{"compound": "BaCa₂S₃", "space_group": "Immm, no. 71", "method": "TASK", "calculated energy band gap [eV]": 3.4}
{"compound": "CdHgSTe", "space_group": "Cm, no. 8", "method": "DFT-HSE06", "calculated energy band gap [eV]": 0.6}
{"compound": "InGa₂AlAs₄", "space_group": "R3m, no. 160", "method": "M08-HX", "calculated energy band gap [eV]": 3.5}
{"compound": "Y₄CS₂", "space_group": "Cmmm, no. 65", "method": "DFT-PBEsol", "calculated energy band gap [eV]": 0.0}
{"compound": "Ga5As4Bi", "space_group": "Imm2", "method": "vdW-DF3-opt2", "calculated energy band gap [eV]": 0.0}
{"compound": "GeTe₂", "space_group": "Fdd2, no. 43", "method": "DSH", "calculated energy band gap [eV]": 1.5, "observed": "GeTe2 (amorphous): optical gap = 0.85 eV (film, as-deposited, 100 nm thick, Tauc plot)"}
{"compound": "Ir3Zn", "space_group": "Pmmm", "method": "DFT-HSE06", "calculated energy band gap [eV]": 0.0}
{"compound": "AlIn₃Si₂S₂", "space_group": "C2, no. 5", "method": "DFT-HSE06", "calculated energy band gap [eV]": 1.6}
{"compound": "ScAgTe₂", "space_group": "R3m, no. 160", "method": "r2SCAN0", "calculated energy band gap [eV]": 1.7}
{"compound": "CuPS3", "space_group": "P42/mnm", "system": "at 8 GPa", "method": "DFT-HSE06", "calculated energy band gap [eV]": 2.0, "observed": "CuPS3 (P42/mnm) at ambient pressure: band gap = 2.2 eV (298 K, UV-vis diffuse reflectance)"}
{"compound": "SrAg2Se2", "space_group": "P-3m1", "method": "DFT-HSE06", "calculated energy band gap [eV]": 1.5}
{"compound": "CdGaSbS", "space_group": "R3m, no. 160", "method": "HSE12", "calculated energy band gap [eV]": 1.2}
{"compound": "Ba₂P₂O₇", "space_group": "C2/m, no. 12", "system": "on the lattice of Sr2P2O7", "method": "DFT-HSE06", "calculated energy band gap [eV]": 6.5}
{"compound": "LiLa₂NbO₆", "space_group": "P2₁/c, no. 14", "system": "-0.5% biaxial strain in the (001) plane", "method": "DFT-HSE06", "calculated energy band gap [eV]": 5.1}
{"compound": "Li2TiO3", "space_group": "Cmmm", "method": "DFT-HSE06", "calculated energy band gap [eV]": 3.7}
{"compound": "Nb2WSi6", "space_group": "C222", "method": "DFT-PBEsol", "calculated energy band gap [eV]": 0.0}
{"compound": "monoclinic Bi₂O₃", "system": "-0.8% biaxial strain in the (001) plane", "method": "evGW0@PBEsol", "calculated energy band gap [eV]": 3.2, "observed": "unstrained Bi2O3 (α, monoclinic, P21/c): band gap = 2.85 eV"}
{"compound": "MnO", "space_group": "Cmc21", "system": "-2% biaxial strain in the (001) plane", "method": "r2SCAN0", "calculated energy band gap [eV]": 3.1, "observed": "unstrained MnO (Fm-3m): band gap = 3.9 eV"}
{"compound": "A15 Nb₃Rh", "system": "+1.5% biaxial strain in the (001) plane, other dimensions held", "method": "DFT-HSE06", "calculated energy band gap [eV]": 0.0, "observed": "unstrained Nb3Rh (Pm-3n): band gap = 0 eV (a metal, no gap)"}
{"compound": "HfTiSe₂Te₂", "space_group": "Pm, no. 6", "system": "+1% biaxial strain in the (100) plane", "method": "vdW-DF-C09", "calculated energy band gap [eV]": 0.0}
{"compound": "CsHS", "space_group": "P2₁/m, no. 11", "system": "on the lattice of CsHSe", "method": "SG4", "calculated energy band gap [eV]": 3.1}
{"compound": "ZrSeHI", "space_group": "Cm, no. 8", "method": "r2SCAN+D3(BJ)", "calculated energy band gap [eV]": 1.8}
{"compound": "Sr₂Ge", "space_group": "Fm-3m, no. 225", "system": "-1% uniaxial strain along [111]", "method": "MGGAC", "calculated energy band gap [eV]": 0.8}
{"compound": "orthorhombic ZnSiN2", "space_group": "Pna21", "method": "DFT-HSE06", "calculated energy band gap [eV]": 4.9}
{"compound": "CuGaBr4", "space_group": "I-4", "system": "on the lattice of CuAlBr4", "method": "DFT-HSE06", "calculated energy band gap [eV]": 3.4}
{"compound": "FrInO₂", "space_group": "I-42d, no. 122", "system": "-1% uniaxial strain along [100]", "method": "DFT-PBEsol", "calculated energy band gap [eV]": 1.7}
{"compound": "Sn5Pb4Si3", "space_group": "P3m1", "system": "on the lattice of Sn5Ge4Si3", "method": "HSEsol", "calculated energy band gap [eV]": 0.0}
{"compound": "CsAuS", "space_group": "Cmcm", "method": "r2SCAN0", "calculated energy band gap [eV]": 3.7}
{"compound": "InGa₂P₂Sb", "space_group": "Imm2, no. 44", "system": "-2.25% uniaxial strain along [010], other dimensions held", "method": "DFT-PBEsol", "calculated energy band gap [eV]": 0.3}
{"compound": "Hf₂In", "space_group": "P6₃/mmc, no. 194", "method": "DFT-HSE06", "calculated energy band gap [eV]": 0.0}
{"compound": "Ca₂TiPtO₆", "space_group": "I4/m, no. 87", "method": "DFT-PBEsol", "calculated energy band gap [eV]": 0.9}
{"compound": "cubic GaN", "system": "at 4 GPa", "method": "DFT-HSE06", "calculated energy band gap [eV]": 3.2, "observed": "GaN (zincblende, F-43m) at ambient pressure: band gap = 3.23 eV (298 K)"}